Calculated properties

monoclinic ClCu4I3 (Cm, no. 8) by PET-OMat-S+D3(BJ) (machine-learned potential) → volume per atom 24.5 Å^3/atom
monoclinic Cd6MgSeTe6 (Cm, no. 8) by DFT (PBE) → volume per atom 35.0 Å^3/atom
Cd5ZnS5Se (P2), -3% uniaxial strain along [001] by Stillinger-Weber (force field) → volume per atom 24.1 Å^3/atom
cubic CaO3V (Pm-3m, no. 221), at 12 GPa by PET-OMat-S (machine-learned potential) → volume per atom 10.7 Å^3/atom
trigonal AlBN3Y (P3m1, no. 156) by PET-OMat-S (machine-learned potential) → volume per atom 11.5 Å^3/atom
Cu (Fm-3m) by RPBE → volume per atom 12.4 Å^3/atom; vs expt.: volume = 11.81 Å³/atom (diffraction)
orthorhombic CaCdZn (Ima2, no. 46), -3% biaxial strain in the (001) plane by DFT (PBE) → volume per atom 23.2 Å^3/atom
monoclinic N8Si3Zr3 (C2, no. 5), at 4 GPa by DFT (PBEsol) → volume per atom 11.5 Å^3/atom
Cr2PGe (P-6m2) by DFT (PBE) → volume per atom 13.0 Å^3/atom
B4PAsSb2 (P3m1) by DFT (PBE) → volume per atom 15.5 Å^3/atom
monoclinic AlF5Ni (C2/m, no. 12), -0.8% biaxial strain in the (001) plane by DFT (PBEsol) → volume per atom 11.1 Å^3/atom
rhombohedral Ge9Si (R3m, no. 160), +1.2% biaxial strain in the (0001) plane by GFN1-xTB (tight binding) → volume per atom 24.5 Å^3/atom
MnFePt (P3m1) by SevenNet-0 (machine-learned potential) (remark: not the ground state) → volume per atom 12.6 Å^3/atom
wurtzite AlP (P63mc) by DFT-LDA → volume per atom 20.0 Å^3/atom
α′-Ag3In, +0.5% biaxial strain in the (110) plane by SevenNet-l3i5 (machine-learned potential) → volume per atom 19.1 Å^3/atom; vs expt.: unstrained Ag3In (Pm-3m): volume = 17.79 Å³/atom (diffraction)
tetragonal zirconium silicate (ZrSiO4) (P-421m, no. 113), at 2.5 GPa by PET-OMat-S (machine-learned potential) → volume per atom 10.3 Å^3/atom; vs expt.: ZrSiO4 (I41/amd) at ambient pressure: volume = 10.90 Å³/atom (diffraction)
monoclinic AlGa3N4 (Cm, no. 8), +1% biaxial strain in the (001) plane by PET-OMat-S+D3(BJ) (machine-learned potential) → volume per atom 11.4 Å^3/atom
monoclinic SnTe4W (P2/m, no. 10) by PET-OMAD-S (machine-learned potential) → volume per atom 28.0 Å^3/atom
monoclinic GeN8Si5 (Pm, no. 6) by DFT (PBEsol) → volume per atom 10.8 Å^3/atom
MnCrF4 (Cmmm) by DFT (PBEsol) → volume per atom 12.5 Å^3/atom
rhombohedral zinc germanium nitride (ZnGeN2) (R3m, no. 160) by DFT (PBEsol) → volume per atom 11.5 Å^3/atom; vs expt.: ZnGeN2 (Pna21): volume = 11.40 Å³/atom (diffraction)
trigonal BiO6SbSr (P312, no. 149) by DFT (PBEsol) → volume per atom 15.3 Å^3/atom
tetragonal In2Lu12V3 (I4/mmm, no. 139) by DFT (PBE) → volume per atom 25.9 Å^3/atom
NiAs-type titanium monotelluride by PET-OMAD-S (machine-learned potential) → volume per atom 20.5 Å^3/atom; vs expt.: volume = 20.34 Å³/atom (diffraction)